DFT results

formula & space group & theory & r2SCAN band gap before spin-orbit correction [eV] & expt. \\
\hline
CaMg$_{2}$S$_{3}$ & P$\bar{3}$m1 & r2SCAN & 3.28 & - \\
C13H11CdCl2NO5 & P21 & r2SCAN & 3.24 & - \\
cesium tetrafluorobromate & Immm & r2SCAN & 3.86 & - \\
barium zirconate & R$\bar{3}$ & r2SCAN & 4.95 & BaZrO3 (Pm-3m): band gap 4.97 eV (powder, 295 K, diffuse reflectance) \\
Sillén-type BaBiO$_{2}$Br & - & r2SCAN & 3.62 & - \\
C$_{3}$H$_{11}$Br$_{3}$InNSi & P2$_{1}$/c & r2SCAN & 3.96 & - \\
C-type GaP3O9 & Cc & r2SCAN & 6.05 & - \\
BaAg$_{2}$SiTe$_{3}$Se & P1 & r2SCAN & 0.18 & - \\
BiCO$_{3}$ & R$\bar{3}$m & r2SCAN & 2.06 & - \\
Na$_{4}$SeO$_{5}$ & I4 & r2SCAN & 2.08 & - \\
CsRb$_{3}$Cr$_{2}$O$_{8}$ & P$\bar{3}$m1 & r2SCAN & 3.37 & - \\
SrAl$_{2}$SnS$_{6}$ & C2/c & r2SCAN & 1.14 & - \\